Task: estimate the GGA-PBE result for GaB5P6 (space group Cm) (remark: doubtful: the gap is so narrow that the bands may be crossed or inverted).
Answer: calculated band gap 0.14 eV

Q: What does AM05 give for a nanosheet of ZnPbTe2 (-0.5% biaxial strain in its plane)?
A: The calculated smallest direct gap is 1.516 eV.

Task: estimate the r²SCAN result for SiGe7 (space group Cm) (-1% biaxial strain in the (010) plane) (remark: doubtful: the gap is so narrow that the bands may be crossed or inverted).
Answer: calculated smallest direct gap 0.127 eV

Task: estimate the GGA-PBE result for monoclinic NiPdPt2Co2 (space group No. 12) (-0.5% biaxial strain in the (001) plane).
Answer: net magnetic moment 0.93 μB/atom

Task: estimate the GGA-PBEsol result for GeInSbSe4 (space group I-4m2) (on the lattice of GeBiSbSe4) (remark: doubtful).
Answer: density of states within about 0.2 eV of the Fermi level 0.243 states/eV per atom

Task: estimate the GGA-PBEsol result for tetragonal Al2GaInN4 (space group No. 82) (at 5 GPa).
Answer: lowest optical phonon at the zone centre (negative if imaginary) 175.3 cm⁻¹ and mean electronic relative permittivity 5.583

Task: estimate the LDA result for trigonal ordered Ge0.25Si0.75 (space group No. 156) (+2% biaxial strain in the (10-10) plane) (remark: without LO-TO splitting).
Answer: highest zone-center phonon frequency 479 cm-1
In the lab, Ge0.25Si0.75 (diamond-type random alloy, Fd-3m) shows a highest zone-centre phonon of 502 cm⁻¹ (film, 300 K, Raman scattering).

Q: What does r2SCAN+D3(BJ) give for monoclinic GeSi3C3Sn (space group No. 8) (+2.25% biaxial strain in the (001) plane)?
A: The density of states within about 0.2 eV of the Fermi level is 0.032 states/eV per atom.

Q: What does rVV10 give for rhombohedral SnGeSb4S8 (space group No. 166)?
A: The density is 4.505 g/cm³, the mean distance to the nearest neighbour is 2.762 Å, the lattice constant a is 3.983 Å, the lattice constant c is 75.24 Å and the mean distance from the S site to its first shell of neighbours is 2.833 Å.

Task: estimate the GGA-PBEsol result for monoclinic GaAlHgS4 (space group No. 3) (+4.5% shear strain between [010] and [100]).
Answer: mean distance to the nearest neighbour 2.305 Å, shortest distance from Hg to its first shell of neighbours 2.528 Å and longest distance from Hg to its first shell of neighbours 2.555 Å

Task: estimate the HSE result for trigonal ordered Mg0.5Hg0.5Se (space group No. 156).
Answer: calculated smallest direct gap 1.188 eV

Q: What does rev-vdW-DF2 give for orthorhombic TiZrHf2O8 (space group No. 21) (remark: doubtful)?
A: The hole mass (harmonic mean over directions) is 2.579 m_e.

Q: What does GGA-PBEsol give for trigonal GaIn5N5Sb (space group No. 156)?
A: The formation energy is 0.01 eV/atom.

Task: estimate the WC result for a nanosheet of CuMgClBr3.
Answer: density of states within about 0.2 eV of the Fermi level 0.759 states/eV per atom and largest spin moment on one atom 0.000 μB

Q: What does GGA-PBEsol give for tetragonal CoIrSi2 (space group No. 123)?
A: The lowest optical phonon at the zone centre (negative if imaginary) is 87.50 cm⁻¹.

Q: What does r²SCAN give for a nanosheet of SbScSeTe2 (remark: doubtful)?
A: The electron affinity is 3.45 eV.

Q: What does GGA-PBEsol give for HfNiGe (space group F-43m) (+2% biaxial strain in the (001) plane)?
A: The volume is 16.5 Å³/atom.

Q: What does PBE+U give for tetragonal VMnInO6 (space group No. 102)?
A: The net magnetic moment is 0.33 μB/atom.

Task: estimate the GGA-PBEsol result for orthorhombic InScYN3 (space group No. 44).
Answer: formation energy -1.23 eV/atom

Q: What does PET-OMat-S (machine-learned potential) give for trigonal Al2W3Ti3C4 (space group No. 156)?
A: The bulk modulus is 208 GPa.

Task: estimate the rev-vdW-DF2 result for 1T-CoTe2.
Answer: lattice constant a 3.759 Å, lattice constant c 5.495 Å, density 7.759 g/cm³ and mean distance to the nearest neighbour 2.545 Å
In experiments on it, a = 3.784, c = 5.403 Å (CdI2 type). In experiments on CoTe2 (marcasite, Pnnm), the density is 8 g/cm³ (from X-ray cell).

Q: What does PBE+D3(BJ) give for hexagonal IrS2 (space group No. 194)?
A: The density of states within about 0.2 eV of the Fermi level is 0.799 states/eV per atom, the shear modulus (Hill average) is 25.46 GPa, the Young's modulus (Hill average) is 67.77 GPa and the energy relative to the Pnma structure is 568.4 meV/atom.

Q: What does r²SCAN give for monoclinic Ti2ZrHfO8 (space group No. 12) (-0.5% biaxial strain in the (100) plane)?
A: The volume is 11.5 Å³/atom.

Task: estimate the revPBE+D3(BJ) result for a nanosheet of SbInSe2Te (+0.5% biaxial strain in its plane) (remark: doubtful).
Answer: electron affinity 4.79 eV

Task: estimate the r²SCAN result for InMn2AlSn2 (space group P4mm) (no spin).
Answer: density of states within about 0.4 eV of the Fermi level 0.955 states/eV per atom

Task: estimate the RPBE result for orthorhombic Ta2CSi (space group No. 26).
Answer: density of states within about 0.2 eV of the Fermi level 0.322 states/eV per atom

Task: estimate the EAM (force field) result for NiCu2Al (space group Cmmm) (remark: doubtful: it relaxed to a cell whose proportions differ from the given one's by over 8%).
Answer: bulk modulus 75 GPa

Task: estimate the LAK result for orthorhombic MgNa2Se2 (space group No. 72) (+1.2% uniaxial strain along [001]).
Answer: mean electron effective mass 0.25 m_e

Q: What does PBEsol0 give for defect chalcopyrite CdIn2Te4 (space group I-4) (on the lattice of CdGa2Te4)?
A: The calculated smallest direct gap is 2.078 eV.
When unstrained CdIn2Te4 (I-4) is measured, the smallest direct gap is 1.25 eV (293 K, unpolarized, optical absorption).

Task: estimate the GGA-PBE result for Sr2HfTiO6 (space group P4/mcc).
Answer: density 6.314 g/cm³, mean distance to the nearest neighbour 2.129 Å, lattice constant a 5.659 Å, lattice constant c 8.171 Å and mean distance from the Ti site to its 6 nearest neighbours 1.998 Å

Q: What does GGA-PBE give for orthorhombic Al6NiRh2Ru3 (space group No. 71) (+1.5% shear strain between [001] and [100])?
A: The mean distance to the nearest neighbour is 2.568 Å, the shortest distance from Rh to its first shell of neighbours is 2.579 Å and the longest distance from Rh to its first shell of neighbours is 2.587 Å.

Q: What does rSCAN give for orthorhombic ordered Sn0.5Ge0.125Si0.375 (space group No. 25) (-2.4% biaxial strain in the (010) plane)?
A: The volume is 26.7 Å³/atom.